{"formula": "Y3NbO7", "sg": "#63", "xc": "MACE-MPA-0 (machine-learned potential)", "formation energy from the elements [eV per atom]": -3.43}
{"formula": "B1 InN(001)", "case": "thickness t = 13.9 Å", "xc": "PBEsol", "mean NN distance [Å]": 2.312, "film thickness (nucleus to nucleus) [Å]": 11.60, "minimum nearest-neighbour distance [Å]": 2.302}
{"formula": "Ga2AlAs2Sb", "sg": "Cm", "case": "(010) surface, 4.2 Å film", "xc": "PET-OMat-S (machine-learned potential)", "surface energy per unit area [J/m2]": 0.44}
{"formula": "Ti3VSi2Ge2", "sg": "#47", "case": "(001) biaxial strain ε_∥ = -1.6%, ordered-cell indexing", "xc": "LDA", "density of electronic states g(E) within roughly 0.4 eV on either side of the Fermi level [states/eV per atom]": 0.705}
{"formula": "In2Ga2TeSe3", "sg": "#42", "xc": "RPBE", "remark": "doubtful: it includes the strain energy of another functional's geometry", "E_mix (ref. InGaSe2 and InGaTe2, both I4/mcm) [meV per atom]": 7.067}
{"formula": "rock-salt LiCl(110)", "sg": "#225", "case": "thickness t = 5.4 Å", "xc": "PBEsol", "ionisation energy [eV]": 6.33}
{"formula": "Sr2HfZrO6", "sg": "#14", "xc": "MACE-MPA-0 (machine-learned potential)", "formation energy from the elements [eV per atom]": -3.48}
{"formula": "MgGeO3(001)", "sg": "#12", "case": "thickness t = 5.7 Å", "xc": "PBE", "computed electronic band gap [eV]": 1.69, "expt.": "bulk MgGeO3 (Pbca): optical gap 5.68 eV (polycrystal, 295 K, diffuse reflectance)"}
{"formula": "Pb2Bi2Fe2ZrTiO12", "sg": "#5", "xc": "mBJ", "remark": "not the ground state", "net spin moment [μB/atom]": 0.50}
{"formula": "CaMgF4", "sg": "#123", "case": "substitutional silicon on the calcium site, 1 of 4 replaced", "xc": "PET-OMat-S (machine-learned potential)", "substitution energy E_sub [eV]": 6.88}
{"formula": "ZrPtGe2(100)", "sg": "#31", "case": "thickness t = 8.1 Å", "xc": "LDA", "workfunction [eV]": 4.22}
{"formula": "In2Ga2As3Sb", "sg": "#160", "case": "substitutional magnesium on the indium site (next to 4 As), 1 of 8 replaced", "xc": "PBEsol", "remark": "doubtful", "substitution energy E_sub [eV]": -0.10}
{"formula": "SiC(10-10)", "sg": "#194", "case": "thickness t = 12.4 Å", "xc": "PBEsol", "mean NN distance [Å]": 2.000, "film thickness (nucleus to nucleus) [Å]": 11.33, "minimum nearest-neighbour distance [Å]": 1.959}
{"formula": "CoPt", "case": "slab model of the (001) surface, t_film ≈ 9 Å, surface ∥ parent {10-10}_hex, Fe replacing the outermost Pt", "xc": "PW91", "net spin moment [μB/atom]": 1.70}
{"formula": "Sb2Te3", "sg": "Pnma", "case": "sheet, 1 layer", "xc": "HSE06@PBE", "computed electronic band gap [eV]": 1.20, "expt.": "bulk Sb2Te3 (layered quintuple-layer structure, R-3m): band gap 0.2 eV (scanning tunneling spectroscopy)"}
{"formula": "MnPSe3", "sg": "#12", "case": "nanosheet, 1-layer slab", "xc": "rVV10", "remark": "not the ground state", "computed electronic band gap [eV]": 0.00, "expt.": "bulk MnPSe3 (R-3): band gap 2.5 eV"}
{"formula": "antiperovskite Ca3PbO", "sg": "Pm-3m", "xc": "PBEsol", "incompressibility [GPa]": 57}
{"formula": "GaAl5Sb2As4", "sg": "#25", "xc": "PET-MAD-S 1.6 (machine-learned potential)", "incompressibility [GPa]": 61}
{"formula": "LiBiO3", "sg": "#167", "xc": "WC", "formation energy from the elements [eV per atom]": -1.25}
{"formula": "YF3", "sg": "#221", "xc": "PBE", "remark": "doubtful", "directional harmonic mean hole mass ⟨1/m_h*⟩⁻¹ [m0]": 4.321}
{"formula": "Ga4AsBi3", "sg": "#38", "case": "substitutional sulfur on the arsenic site, 1 of 4 replaced", "xc": "r2SCAN", "density of electronic states g(E) within roughly 0.4 eV on either side of the Fermi level [states/eV per atom]": 0.145}
{"formula": "NaAlI4", "sg": "#62", "case": "neutral sodium monovacancy, cell size N_atoms = 24", "xc": "PBEsol", "remark": "doubtful: the moment doesn't fit the electron count, so bands are partly filled on this k-mesh", "net magnetic moment of the simulation cell (spin only) [μ_B]": 0.732, "maximum local spin moment [μ_B]": 0.087}
{"formula": "WMoSeTe3", "sg": "#12", "case": "nanosheet, 1-layer slab", "xc": "rev-vdW-DF2", "computed electronic band gap [eV]": 1.24}
{"formula": "CoNiAs2", "sg": "#58", "xc": "PBE", "computed electronic band gap [eV]": 0.00}